First-principles data

At the DFT (r2SCAN) level, Ta_Zr in zirconium trialuminide [C2/m] (1/8 substitution) shows an electronic density of states near the Fermi level (within about 0.4 eV) of 0.258 states/eV per atom.
At the rVV10 level, a sheet of alpha-GeSe [Pnma] (1 layer) shows a calculated energy gap of 1.22 eV. When GeSe (Pnma) is measured, the band gap is 1.26 eV (nanostructure, 4 layers, diffuse reflectance).
According to DFT (r2SCAN), the (001) surface of Hf2Au [I4/mmm] (d_slab = 17.3 Å) has a work function φ of 4.15 eV.
At the DFT (PBE) level, Mg_Sn in ordered Si0.5Ge0.375Sn0.125 [R3m] (1/4 substitution) shows a ΔE_sub of 0.73 eV.
According to DFT (PBEsol), a neutral Pb vacancy in rock-salt PbTe [Fm-3m] (32-atom cell) (remark: doubtful: the moment doesn't fit the electron count, so bands are partly filled on this k-mesh) has a net spin magnetic moment per cell of 0.952 μ_B and a maximum atom-resolved spin moment of 0.052 μ_B.
At the DFT (PBEsol) level, Ti2CoAl3 [P4mm] shows a C33 of 140.8 GPa, a C44 of 64.90 GPa, a Poisson's ratio νH in the Hill approximation of 0.340, a speed of sound (longitudinal, polycrystalline) of 6.460 km/s, a S-wave velocity of the polycrystalline material of 3.184 km/s and a θD from elastic constants of 437.0 K.
According to DFT (r2SCAN), TaPO5 [P4/nmm] has a volume of 11.9 Å³/atom. When TaPO5 (P21/c) is measured, the volume is 14.08 Å³/atom (diffraction).
According to DFT (r2SCAN), HfMo2Si6 [C222] has an electronic density of states near the Fermi level (within about 0.2 eV) of 0.226 states/eV per atom.
According to r2SCAN+D3(BJ), Al_As (q = 0) in Al3PAs2 [Imm2] (simulation box of 30 atoms) has a maximum atom-resolved spin moment of 0.171 μ_B.
At the DFT (PBEsol) level, Hg_Cd in cadmium monoxide [Fm-3m] (1/16 substitution) shows a ΔE_sub of 1.75 eV.
At the SevenNet-l3i5 (machine-learned potential) level, Ru2CoNi [Pmmm] shows a formation energy of 0.16 eV per atom.
At the MS2 level, Li_i (q = 0) in rock-salt lead monoselenide (relative to the pure elements, supercell of 32 atoms) (remark: doubtful: it includes the strain energy of another functional's geometry) shows a formation energy E_f of -0.39 eV.
According to HSE06@PBE, the (11-20) surface of BeZnO2 [P3m1] (8.9 Å film) has an electron affinity χ of 3.24 eV.
According to DFT (PBEsol), Co3NiO6 [R3] (remark: doubtful: it includes the strain energy of another functional's geometry) has a formation energy of -1.09 eV per atom.
At the DFT (PBE) level, Bi_Ge (next to 1 C) in Ge3Si2C [Cm] (1/18 substitution) (remark: doubtful: it includes the strain energy of another functional's geometry) shows a ΔE_sub of 1.77 eV.
At the DFT (PBEsol) level, the (11-20) surface of CuGaS2 [P3m1] (7.5 Å film) shows a calculated energy gap of 1.06 eV. When bulk CuGaS2 (chalcopyrite, I-42d) is measured, the band gap is 2.4 eV (direct).
At the hybrid DFT (HSE06) level, the (11-20) surface of CuPt-ordered InGaAs2 [R3m] (6.2 Å film) shows a VBM depth below vacuum of 5.30 eV.
According to DFT (PBEsol), P_Si (site 3 of 5) in ordered Si0.5Ge0.2Sn0.3 [R3m] (20% P-doped) (remark: doubtful) has an electronic density of states near the Fermi level (within about 0.4 eV) of 0.172 states/eV per atom.
At the MACE-MPA-0 (machine-learned potential) level, the (001) surface of WMoSi4 [I41/amd] (7.8 Å film) shows a γ_surf of 2.32 J/m².
According to PBE0@PBE, the (001) surface of orthorhombic barium dichloride [Pnma] (d_slab = 4.7 Å) has a calculated energy gap of 7.82 eV.
According to HSE06@PBE, the (110) surface of ordered Sn0.25Si0.25Ge0.5 [I-42d] (8.3-Å-thick slab passivated with hydrogen) has a calculated energy gap of 1.58 eV.
According to DFT (r2SCAN), H_i (q = 0) in InGaO3 [R3c] (relative to the pure elements, supercell of 40 atoms) has a formation energy E_f of 1.69 eV.
At the DFT (r2SCAN) level, SnSiSe4 [P21/c] shows an electronic density of states near the Fermi level (within about 0.4 eV) of 0.202 states/eV per atom.
According to DFT (PBEsol), CrAu3 [Pm-3m] has a softest optical mode frequency at q = 0 (negative if unstable) of 90.49 cm-1.
According to DFT (PBEsol), CrPAs [C2/m] has a unit-cell edge length a of 8.427 Å, a unit-cell parameter b of 3.075 Å and a c-axis lattice parameter of 7.162 Å.
According to DFT (r2SCAN), Pb3Zr2TiO9 [Cm] has a calculated energy gap of 3.22 eV.
According to PBE+D3(BJ), the (11-20) surface of calcium subnitride [R-3m] (d_slab = 9.0 Å) (remark: doubtful: it includes the strain energy of another functional's geometry) has a γ_surf of 1.01 J/m².
According to optB88-vdW, the (11-20) surface of HfZrTiN3 [P3m1] (d_slab = 6.3 Å) (remark: doubtful: it includes the strain energy of another functional's geometry) has a γ_surf of 2.99 J/m².
According to DFT (PBEsol), rock-salt ScSb [Fm-3m] (remark: doubtful: it includes the strain energy of another functional's geometry) has a formation energy of -0.99 eV per atom. In the lab, ScSb (Fm-3m) shows a formation enthalpy of -224 kJ/mol (298 K, direct synthesis calorimetry).
At the PET-MAD-S 1.6 (machine-learned potential) level, V_Ge (q = 0) in zinc-blende Sn0.5Ge0.5 (32-atom simulation cell, Sn-rich chemical potentials) shows a formation energy E_f of 1.81 eV.
According to DFT (PBE), the (010) surface of TiTaSi4 [Amm2] (5.3 Å film) has an average distance from each atom to its closest neighbor of 2.496 Å, a separation of the film's two opposite outermost atomic planes of 3.836 Å and a shortest interatomic contact of 2.377 Å.
According to SevenNet-0+D3(BJ) (machine-learned potential), the (10-10) surface of WZ aluminium arsenide (d_slab = 6.9 Å) has a γ_surf of 0.74 J/m².